| compound | space group | system | method | result | experiment |
|---|---|---|---|---|---|
| hexagonal close-packed titanium | - | - | r2SCAN+rVV10 | cell volume per atom 17.2 Å³/atom | volume 17.66 Å³/atom (diffraction) |
| MgCdSn2O6 | R3 | -2% biaxial strain in the (0001) plane | GGA-PBEsol | calculated direct band gap 1.947 eV | - |
| rocksalt nickelous oxide | - | (110) in-plane biaxial strain of -1% | GGA-PBE | net magnetization 0.87 μ_B/atom | - |
| monoclinic Y<sub>3</sub>Ga<sub>2</sub>Al<sub>3</sub>N<sub>8</sub> | Cm | - | GGA-PBEsol | ⟨d<sub>NN</sub>⟩ (Ga site, 6-fold coordination) 2.199 angstrom | - |